First-principles data

| compound | symmetry | functional | result | measured |
|---|---|---|---|---|
| Ti3MoIr2 | Cmmm | r2SCAN+SOC | volume 15.0 Å³ per atom | - |
| anticotunnite Mg₂Ge | - | r2SCAN meta-GGA | transverse speed of sound in a polycrystal 2.946 km/s; elastic Debye temperature 361.2 K | Mg2Ge (Fm-3m): Debye temperature = 488 K (calorimetric, specific heat) |